First-principles data

Task: estimate the PBEsol result for tetragonal FePd<sub>4</sub>Zn intermetallic [P4/mmm] (+3.6% shear strain between [110] and [001]) (remark: not the ground state).
Answer: net moment 0.00 μB/atom

Task: estimate the r2SCAN result for rhombohedral cobalt indium titanium oxide (CoIn<sub>2</sub>TiO<sub>6</sub>) [R3] (+1.5% biaxial strain in the (0001) plane).
Answer: net moment 0.30 μB/atom

Q: What does HLE17 give for CsCoBr3 [Pm-3m] (remark: not the ground state)?
A: The net moment is 0.54 μB/atom.

Q: What does WC give for orthorhombic MnCo<sub>2</sub>Pd<sub>5</sub> intermetallic [Cmmm]?
A: The net moment is 1.13 μB/atom.

Q: What does rVV10 give for monoclinic copper tin oxide (CuSnO<sub>2</sub>) [C2/m] (-1.5% biaxial strain in the (010) plane)?
A: The net moment is 0.00 μB/atom.

Task: estimate the r2SCAN result for orthorhombic manganese boride (Mn<sub>3</sub>B<sub>4</sub>) [Immm] (at 16 GPa).
Answer: net moment 0.94 μB/atom

Task: estimate the r2SCAN result for orthorhombic MnAg<sub>5</sub> intermetallic [Amm2] (remark: not the ground state).
Answer: net moment 0.76 μB/atom

Q: What does PBEsol give for rhombohedral CrFe<sub>5</sub>Pd intermetallic [R3m]?
A: The net moment is 1.08 μB/atom.

Q: What does SCAN+rVV10 give for rhombohedral Fe<sub>4</sub>CoSn<sub>2</sub> intermetallic [R-3m] (at 3 GPa)?
A: The net moment is 1.66 μB/atom.

Q: What does OFR2 give for orthorhombic iron gold fluoride (FeAu<sub>3</sub>F<sub>7</sub>) [Cmmm]?
A: The net moment is 0.37 μB/atom.

Task: estimate the mBEEF result for rhombohedral manganese sulfide (Mn<sub>2</sub>S<sub>3</sub>) [R-3c] (at 4.5 GPa).
Answer: net moment 0.00 μB/atom

Task: estimate the PBEsol+SOC result for tetragonal PtNi<sub>4</sub> intermetallic [I4/m] (+2.4% biaxial strain in the (001) plane).
Answer: net moment 0.55 μB/atom

Q: What does HISS give for trigonal Mo<sub>3</sub>Co<sub>4</sub>Sn<sub>2</sub> intermetallic [P-3m1] (+3.38% shear strain between [1-100] and [0001])?
A: The net moment is 0.86 μB/atom.

Task: estimate the PBEsol result for cubic Mn<sub>2</sub>CoIn intermetallic [F-43m] (+2.4% biaxial strain in the (001) plane) (remark: doubtful).
Answer: net moment 0.44 μB/atom
As measured, unstrained Mn2CoIn (F-43m) has a saturation moment per atom of 0.475 μB (polycrystal, 5 K, SQUID).

Task: estimate the r2SCAN+rVV10 result for orthorhombic tantalum niobium chromium nitride (TaNb<sub>2</sub>Cr<sub>2</sub>N<sub>5</sub>) [Imm2] (at 5 GPa).
Answer: net moment 0.51 μB/atom

Task: estimate the PBEsol result for TaMnIrRh [I-4m2].
Answer: net moment 0.00 μB/atom

Task: estimate the r2SCAN result for Cr2In2C [P63/mmc].
Answer: net moment 0.47 μB/atom

Task: estimate the TM result for cubic LaFeO<sub>3</sub>.
Answer: net moment 0.53 μB/atom
As measured, LaFeO3 (orthorhombic perovskite, Pnma) has a saturation moment per atom of 0.0088 μB (single crystal, in a saturating field, weak ferromagnetic moment of canted antiferromagnet).

Task: estimate the LDA result for hexagonal IrNi<sub>5</sub> intermetallic [P-62m].
Answer: net moment 0.56 μB/atom

Task: estimate the HSE06 result for orthorhombic Mn<sub>3</sub>Fe<sub>2</sub>Ni<sub>2</sub> intermetallic [Imm2] (at 15 GPa).
Answer: net moment 2.55 μB/atom

Task: estimate the HSE06 result for BaCaRuGaO6 [F-43m] (remark: not the ground state).
Answer: net moment 0.30 μB/atom

Q: What does PBEsol give for the Y-Mn-In compound YMn₃In₉ [C2/m]?
A: The net moment is 0.65 μB/atom.

Q: What does N12 give for tetragonal cobalt boride (Co<sub>2</sub>B) [I4/mcm] (spins alternating (001) planes)?
A: The net moment is 0.00 μB/atom.
In experiments on Co2B (I4/mcm), the net moment is 0.54 μB/atom (at a low temperature, by magnetometry, on a single crystal).

Q: What does rMS-RPBEl give for tetragonal TaCo<sub>6</sub>Cu intermetallic [P4/mmm]?
A: The net moment is 0.94 μB/atom.